[r2SCAN] Ba₂PbTiO₆ (space group P6₃/mmc): theoretical least direct gap = 1.33 eV
[HSE06] BaLa₂WO₇ (space group P2₁/c): theoretical least direct gap = 4.40 eV
[HSE06] zinc diarsenide (space group I4₁22): theoretical least direct gap = 1.49 eV, density = 5.50 g/cm³, energy above competing phases = 74 meV/atom [lab value: ZnAs2 (P21/c): band gap 0.92 eV, density 5.08 g/cm³]
[HSE06] tin tungstate (space group P2₁/c): theoretical least direct gap = 3.18 eV [lab value: SnWO4 (β (cubic), P213): band gap 2.7 eV (direct, approximate)]
[r2SCAN+U] AlCrO₃ (space group R3c): theoretical least direct gap = 3.27 eV
[HSE06] Cu₂CoAlO₄ (space group P3̄m1): theoretical least direct gap = 3.31 eV
[HSE06] CuZn₂GaS₄ (space group I4̄): theoretical least direct gap = 2.57 eV, theoretical band gap with spin-orbit coupling = 2.57 eV
[HSE06] Zn₃Be₁₁S₁₃ (space group P1): theoretical least direct gap = 2.62 eV
[HSE06] Sr₆AuAl₇O₁₆ (space group I4̄2d): theoretical least direct gap = 3.53 eV
[HSE06] Be₅Si₂N₆ (space group C2): theoretical least direct gap = 4.14 eV, density = 3.09 g/cm³, energy above competing phases = 40 meV/atom
[HSE06] PtSn₃Se₄S₄ (space group P3̄m1): theoretical least direct gap = 1.73 eV
[HSE06] molybdenum trioxide (space group Ama2): theoretical least direct gap = 3.82 eV [lab value: MoO3 (orthorhombic alpha-MoO3, Pnma): smallest direct gap 3.2 eV (nanostructure, diffuse reflectance spectroscopy)]
[HSE06] CsBiS2 (space group C2/c): theoretical least direct gap = 2.76 eV, theoretical band gap with spin-orbit coupling = 2.28 eV [lab value: CsBiS2 (β, CsSbS2 type, P21/c): band gap 1.43 eV]
[HSE06] KInSb₃P (space group P2₁/m): theoretical least direct gap = 1.03 eV
[HSE06+D3] potassium zirconate (space group Pnma): theoretical least direct gap = 5.51 eV, density = 3.53 g/cm³, energy above competing phases = 34 meV/atom [lab value: density 3.3 g/cm³ (single crystal, X-ray density, X-ray diffraction)]
[HSE06] CaRu2H6 (space group Pnma): theoretical least direct gap = 1.78 eV